First-principles data

breithauptite (NiSb) [P63/mmc] was studied in PBE, where its volume equals 18.0 A^3/atom. Experimentally, NiSb (P63/mmc) has a volume of 17.22 Å³/atom (diffraction).

PdPtLi4F12 [R-3m] was studied in PET-MAD-S 1.6 (machine-learned potential), where its volume equals 13.1 A^3/atom.

Co3Fe5 [Cmm2] (at 12 GPa) was studied in PBEsol, where its volume equals 10.3 A^3/atom.

4H-SiC was studied in PBEsol, where its volume equals 10.3 A^3/atom. Experimentally, SiC (24-layer polytype, R3m) has a volume of 10.37 Å³/atom (diffraction).

Within SevenNet-l3i5 (machine-learned potential), KScHf2O6 [Amm2] is found to have a volume of 14.0 A^3/atom.

InScY2N4 [R3m] (ε_biax = +1% in the (11-20) plane) was studied in PET-OMat-S (machine-learned potential), where its volume equals 13.7 A^3/atom.

Within LDA, Nb3ZrSi4 [Pm] is found to have a volume of 15.4 A^3/atom.

Within PBEsol, W3VGe2Si6 [Cm] (ε_biax = -1% in the (100) plane) is found to have a volume of 13.4 A^3/atom.

Within PET-OMat-S (machine-learned potential), SnTa6Ge [Pm-3] is found to have a volume of 18.2 A^3/atom.

Within rVV10, GeSc4Te7 [P-3m1] is found to have a volume of 30.3 A^3/atom.

Within PBEsol, Hg6SeTe5 [P3m1] is found to have a volume of 33.6 A^3/atom.

Within PBE+U, Co2Tl2Si2O7 [Ama2] is found to have a volume of 14.8 A^3/atom.

Within LAK, Ti2CO2 [I-4m2] (under 3 GPa) is found to have a volume of 12.5 A^3/atom.

Within PET-OMat-S+D3(BJ) (machine-learned potential), MoSSe [P-6m2] is found to have a volume of 18.6 A^3/atom.

SnSi7 [Pm] (ε_biax = +0.75% in the (100) plane) was studied in PET-OMat-S (machine-learned potential), where its volume equals 22.3 A^3/atom.

HfPtSe4 [P2/m] (+1% uniaxial strain along [001]) was studied in PBE+D3(BJ), where its volume equals 22.5 A^3/atom.

HfW3S8 [P-6m2] was studied in vdW-DF-cx, where its volume equals 18.5 A^3/atom.

Within PBE, trirutile-type Bi2MgO6 is found to have a volume of 13.3 A^3/atom.

Bi2STe2 [R3m] (under 4.5 GPa) was studied in LDA, where its volume equals 27.7 A^3/atom. Experiment gives Bi2STe2 (R-3m) at ambient pressure a volume of 32.29 Å³/atom (diffraction).

SnRbCsFI5 [Imm2] was studied in PBEsol, where its volume equals 41.2 A^3/atom.

Within PBEsol, AlTi3C2 MAX phase is found to have a volume of 12.4 A^3/atom.

Within PBEsol, Sr3AlNbO7 [I4mm] (-0.5% biaxial strain in the (001) plane) is found to have a volume of 12.9 A^3/atom.

RbScHf2O6 [Amm2] (at 2.5 GPa) was studied in r2SCAN, where its volume equals 13.6 A^3/atom.

FeLiP [P4/nmm] was studied in PBEsol, where its volume equals 12.9 A^3/atom.

Pd4Ir4GeSi7 [Pm] was studied in r2SCAN, where its volume equals 14.7 A^3/atom.

HfVCN [R3m] was studied in PET-OMAD-S (machine-learned potential), where its volume equals 10.2 A^3/atom.

Within r2SCAN, Ti2TaNbN4 [R3m] (+1.6% biaxial strain in the (0001) plane) is found to have a volume of 10.3 A^3/atom.

Within LDA, MnNb [R-3m] is found to have a volume of 14.0 A^3/atom.

Within PBE, NiHfGe2Si2 [F222] is found to have a volume of 15.8 A^3/atom.

GaS [P-6m2] was studied in PBE+D3(BJ), where its volume equals 21.7 A^3/atom. When GaS (P63/mmc) is measured, the volume is 21.57 Å³/atom (diffraction).

Within PBE, Al5GaN4As2 [P3m1] (ε_biax = +1.5% in the (0001) plane) is found to have a volume of 14.7 A^3/atom.

HgCd2Zn2Se5 [P3m1] was studied in PET-MAD-S 1.6 (machine-learned potential), where its volume equals 26.5 A^3/atom.